Calculated properties

MACE-MPA-0 (machine-learned potential) gives Cu3Au-type TiPt3 a volume of 15.3 Å³ per atom. When TiPt3 (Pm-3m) is measured, the volume is 14.80 Å³/atom (diffraction). PBE gives CdZn3O4 (Amm2) (-1% biaxial strain in the (001) plane) a volume of 13.4 Å³ per atom.